We ran r2SCAN+rVV10 on neutral antisite N on the C sublattice (next to 4 Hf and 2 Zr) in HfZrCN [P4mm, No. 99] (48-atom simulation cell, with respect to the elemental phases) and found that its formation energy is -1.87 eV. We ran SevenNet-0 (machine-learned potential) on an In dopant on a Mg site (3-fold site) in Ca₃Mg₇Zn₄ [C2/m, No. 12] (substituted fraction x = 1/21) and found that its energy of substitution is -0.49 eV. We ran r²SCAN on a Sn dopant on a Ti site (site 2 of 2) in La₄Ti₃O₁₂ [R3̄, No. 148] (substituted fraction x = 1/6) and found that its calculated widest DOS gap near the Fermi level EF is 3.442 eV and its calculated E_gap (HOMO-LUMO) is 3.442 eV. Measurements on La4Ti3O12 (R-3) find an optical gap of 3.9 eV (at an unstated temperature, from a diffuse-reflectance Tauc plot, on a powder). When alumina [P2₁/c, No. 14] is calculated with LDA (remark: doubtful: it includes the strain energy of another functional's geometry), the enthalpy of formation is -3.37 eV atom⁻¹. In experiments on Al2O3 (α, R-3c), the formation enthalpy is -1675.7 kJ/mol. When Co₂Cu₂Al (0 0 1) [I4/mmm, No. 139] (21.3-Å-thick slab) is calculated with PBEsol, the average nearest-neighbor distance ⟨dNN⟩ is 2.431 Å, the film thickness t from the outermost nuclear positions is 19.89 Å and the shortest interatomic distance d_min is 2.429 Å. When ScMnSi (1 0 0) [P4/nmm, No. 129] (3.7-Å-thick slab) is calculated with HSE06, the DOS within ~0.2 eV of EF is 0.314 states/eV per atom, the near-EF spin polarization is 18.79 % and the maximum spin magnetic moment on a single atom is 3.467 μ_B. We ran PET-OMat-S (machine-learned potential) on Hf₄Ti₂Si₃Ge [Amm2, No. 38] and found that its bulk modulus is 143 GPa. We ran r2SCAN+SOC on a Nb dopant on a Te site (site 2 of 2) in weberite-type Ag₂Te₂O₇ (substituted fraction x = 1/8) (remark: doubtful: it includes the strain energy of another functional's geometry) and found that its energy of substitution is -6.94 eV.